{"compound": "C8H7ClO2Ru", "space_group": "P-1", "system": "+1% biaxial strain in the (001) plane", "method": "r²SCAN", "calculated smallest direct gap [eV]": 2.970}
{"compound": "dicobalt triselenide", "space_group": "No. 11", "method": "GGA-PBEsol", "density of states within about 0.2 eV of the Fermi energy [states/eV per atom]": 0.686}
{"compound": "Fe₃CoSi₄", "space_group": "No. 146", "system": "+2.4% biaxial strain in the (0001) plane", "method": "MACE-MPA-0 (machine-learned potential)", "ΔE vs. the undeformed cell [meV per atom]": 14.85, "mean in-plane stress σ∥ (positive = tensile) [GPa]": 8.826}
{"compound": "BiRuO₃", "space_group": "No. 221", "method": "revTPSS", "volume per atom [Å3/atom]": 12.3}
{"compound": "Ni₂AuIn", "space_group": "No. 225", "method": "r²SCAN", "unit-cell parameter a [angstrom]": 6.128, "crystal density [g/cc]": 12.39, "average nearest-neighbor distance ⟨dNN⟩ [angstrom]": 2.654}
{"compound": "Pb₃Te₂Br₂", "space_group": "No. 12", "system": "-0.75% biaxial strain in the (001) plane", "method": "r²SCAN", "volume per atom [Å3/atom]": 37.8}
{"compound": "MoMn₂AlB₄", "space_group": "No. 47", "method": "PBEsol+DMFT", "calculated electronic band gap [eV]": 0.00}
{"compound": "RbNdS₂", "space_group": "No. 166", "system": "+4.5% shear strain between [0001] and [11-20]", "method": "GGA-PBEsol", "shear stress [GPa]": 1.080}
{"compound": "RbBrI₆", "space_group": "No. 166", "method": "HSE", "calculated electronic band gap [eV]": 1.77}
{"compound": "Zn3N2", "space_group": "Fmmm", "system": "-2.4% uniaxial strain along [001]", "method": "r²SCAN", "first-shell Zn bond distance (max.) [angstrom]": 2.216, "average lateral strain [%]": 0.637}
{"compound": "B₅P₃As₂", "space_group": "No. 5", "method": "GFN1-xTB (tight binding)", "incompressibility [GPa]": 158}
{"compound": "BaCa₂Ag₃O₆", "space_group": "No. 12", "method": "GGA-PBEsol", "frequency of the lowest Γ-point optical mode (negative values denote imaginary frequencies) [cm-1]": -96.41}
{"compound": "ZnMoO3", "space_group": "R3c", "method": "PBEsol+DMFT", "largest local d moment surviving at long times in the paramagnet [μ_B]": 1.210, "maximum short-time (τ = 0) d-shell moment [μ_B]": 1.981, "quasiparticle mass enhancement factor m*/mb": 2.589}
{"compound": "SbF3", "space_group": "P63", "system": "at 4 GPa", "lab value": "SbF3 (Ama2) at ambient pressure: refractive index = 1.574 (at 589 nm, least principal value)", "method": "HSE06+BSE", "binding energy of the lowest zero-momentum exciton [eV]": 0.954, "lowest bright exciton energy [eV]": 5.127, "RI at 589 nm (incl. excitons)": 1.896}
{"compound": "PdIn", "space_group": "No. 12", "method": "HSEsol", "volume per atom [Å3/atom]": 18.1}
{"compound": "Lu₃SnC", "space_group": "No. 221", "method": "OFR2", "volume per atom [Å3/atom]": 20.7}
{"compound": "In4CuO7", "space_group": "C2/m", "system": "at 8 GPa", "method": "r²SCAN", "volume per atom [Å3/atom]": 11.4}
{"compound": "cristobalite-type germanium(IV) oxide", "space_group": "No. 92", "lab value": "GeO2 (P42/mnm): volume = 9.23 Å³/atom (diffraction)", "method": "GGA-PBEsol", "volume per atom [Å3/atom]": 14.9}
{"compound": "Rb₃NaAu₂Sb₂", "space_group": "No. 6", "method": "GGA-PBEsol", "mean radius of the first coordination shell around the rubidium site [angstrom]": 3.879}
{"compound": "GeInSbTe4", "space_group": "Cm", "system": "on the lattice of GeBiSbTe4", "method": "rev-vdW-DF2", "calculated electronic band gap [eV]": 0.00}
{"compound": "Na₂ZnSiS₄", "space_group": "No. 7", "method": "PET-MAD-S 1.6 (machine-learned potential)", "frequency of the lowest Γ-point optical mode (negative values denote imaginary frequencies) [cm-1]": 59.50}
{"compound": "wolframite-type nickel(II) molybdate", "system": "+0.8% uniaxial strain along [010]", "method": "HSE", "unit-cell parameter a [angstrom]": 4.592, "b-axis length [angstrom]": 5.731, "unit-cell parameter c [angstrom]": 4.848, "crystal density [g/cc]": 5.692, "average nearest-neighbor distance ⟨dNN⟩ [angstrom]": 1.850, "shortest Ni–X distance (X in the first shell) [angstrom]": 2.043}
{"compound": "hematite (diiron trioxide)", "lab value": "ordered moment = 4.9 μB (α, for Fe, 4.2 K)", "method": "HLE17", "largest atomic spin magnetic moment [μ_B]": 4.052}
{"compound": "Ge₂SeTe", "system": "ultrathin sheet, +1.5% uniaxial strain along a shortest lattice vector", "method": "HSE", "remark": "doubtful", "ionisation energy [eV]": 4.42}
{"compound": "bcc elemental lead", "system": "+1% uniaxial strain along [001]", "lab value": "unstrained Pb (Fm-3m): volume = 30.33 Å³/atom (diffraction)", "method": "LDA", "volume per atom [Å3/atom]": 28.9}
{"compound": "Co5Ni", "space_group": "Cmmm", "system": "+0.8% uniaxial strain along [100]", "method": "r²SCAN", "unit-cell parameter a [angstrom]": 3.539, "b-axis length [angstrom]": 10.43, "unit-cell parameter c [angstrom]": 3.509, "crystal density [g/cc]": 9.065, "average nearest-neighbor distance ⟨dNN⟩ [angstrom]": 2.468, "shortest Co–X distance (X in the first shell) [angstrom]": 2.467}
{"compound": "C₂H₃N₅O₂", "space_group": "No. 19", "method": "rVV10", "remark": "doubtful", "orientationally averaged effective hole mass (harmonic average) [m_e]": 5.011}
{"compound": "Ca₅Bi₂O₂", "space_group": "No. 123", "method": "TPSSh", "calculated electronic band gap [eV]": 1.27}
{"compound": "C₁₃H₆F₄O₄Se", "space_group": "No. 19", "method": "SevenNet-0+D3(BJ) (machine-learned potential)", "remark": "without LO-TO splitting", "highest-frequency Γ mode without LO–TO splitting [cm-1]": 3477}
{"compound": "CdSc₂SnO₆", "space_group": "No. 146", "method": "SevenNet-l3i5 (machine-learned potential)", "frequency of the lowest Γ-point optical mode (negative values denote imaginary frequencies) [cm-1]": 95.84}
{"compound": "C₆H₁₅N₃O₇", "space_group": "No. 4", "system": "at 3 GPa", "method": "PET-OMat-S+D3(BJ) (machine-learned potential)", "frequency of the lowest Γ-point optical mode (negative values denote imaginary frequencies) [cm-1]": -44.60}
{"compound": "F", "space_group": "R-3m", "system": "at 8 GPa", "method": "vdW-DF2", "remark": "doubtful", "orientationally averaged effective hole mass (harmonic average) [m_e]": 2.135}